Simulation summary

| Crystal | Symmetry | System | Functional | Atomic volume [Å3/atom] | measured |
|---|---|---|---|---|---|
| NaFe2(AsO4)(SO4)2 | P-1 | - | r²SCAN+rVV10 | 13 | - |
| intermetallic Pt2InGa | P-6m2 | - | r2SCAN | 19 | - |
| lead thorium oxide Pb2ThO4 | I4/mmm | - | r²SCAN+U | 18 | - |
| intermetallic BaPt5 | P6/mmm | - | r2SCAN | 19 | - |
| BaCaGeO4 | Pnma | - | r2SCAN | 16 | - |
| Rb3Ta3W13S32 | P-6 | - | r²SCAN+rVV10 | 24 | - |
| Cr7O48SbSr16W8 | P1 | - | r²SCAN+U | 12 | - |
| scandium selenide Sc6Se5 | C2/m | - | r2SCAN | 21 | - |
| iron aluminum oxide FeAlO3 | R-3 | - | HSE06 | 9 | FeAlO3 (Pna21): volume = 9.82 Å³/atom (30 K, diffraction) |
| cobalt aluminum telluride Co5AlTe2 | I4/mmm | - | r2SCAN | 18 | - |
| zirconium germanide Zr5Ge4 | P63/mcm | - | r2SCAN | 19 | - |
| BiFO | Pnma | - | r²SCAN+D4 | 16 | BiFO (P4/nmm): volume = 14.66 Å³/atom (diffraction) |
| Ge7Hf6Se7 | I4/mmm | - | r2SCAN | 19 | - |
| magnesium cobalt titanium oxide MgCoTi2O6 | R3 | - | HSE06 | 10 | - |
| molybdenum selenide Mo24Se31 | R3 | - | r2SCAN | 23 | - |
| dysprosium cobalt boride DyCo2B2 | I4/mmm | - | r2SCAN | 12 | - |
| CaGa2Nd2O8Sr | P21 | - | rev-vdW-DF2 | 13 | - |
| strontium calcium silicide SrCaSi | Pnma | - | r²SCAN+rVV10 | 30 | volume = 30.63 Å³/atom (diffraction) |
| Al2MgN4Si | Pc | - | r²SCAN+rVV10 | 10 | - |
| BiCLa3 | P4/mbm | without spin polarization | r²SCAN+rVV10 | 28 | - |
| gallium aluminum nitride GaAl2N3 | Cmc21 | - | r2SCAN | 11 | - |
| KMo3Se3 | P63/m | - | r²SCAN+rVV10 | 23 | - |
| CSiY3 | Cmcm | - | r2SCAN | 22 | - |
| intermetallic Sr2LaPt2 | R-3 | - | r2SCAN | 29 | - |
| Cs2PtSTe2 | P1 | - | r²SCAN+rVV10 | 36 | - |
| CaSnTe2 | R-3m | - | r²SCAN+rVV10 | 32 | - |
| CaAl2Se4 | I-4 | - | r²SCAN+rVV10 | 26 | - |
| intermetallic Mg2Rh2PtBi | P4/nmm | - | r2SCAN | 19 | - |
| CuO7P2Rh | P21 | - | r²SCAN+rVV10 | 12 | - |
| Mg7Ga8SnSe12S8 | P3m1 | - | HSE06+D3 | 22 | - |
| NaLiBi2Se4 | R3m | - | r²SCAN+rVV10 | 26 | - |
| calcium nickel silicide CaNiSi | P21/c | - | r2SCAN | 18 | - |